DFT results

- Y2CuO4 (space group I4/mmm): DFT (PBEsol) cell volume per atom 12.1 Å3/atom
- K2VAsO6 (space group Fm-3m, no. 225), at 9 GPa: CHGNet 0.3.0 (machine-learned potential) cell volume per atom 10.8 Å3/atom
- TaNbRu6 (space group P4/mmm, no. 123), +0.8% biaxial strain in the (001) plane: DFT (LDA) cell volume per atom 14.0 Å3/atom
- InScGaAlSe6 (space group R3, no. 146): SevenNet-0 (machine-learned potential) cell volume per atom 23.6 Å3/atom
- KNa2CuO2 (space group I4mm): PBEsol+D4 cell volume per atom 16.5 Å3/atom
- TiTaN2 (space group P-6m2), at 4 GPa: DFT (LDA) cell volume per atom 9.6 Å3/atom
- PbSrNb2O6 (space group I-42m, no. 121): DFT (r2SCAN) cell volume per atom 13.2 Å3/atom
- Li8PbO6 (space group R-3): DFT (PBE) cell volume per atom 9.5 Å3/atom; vs observed: volume 9.24 Å³/atom (diffraction)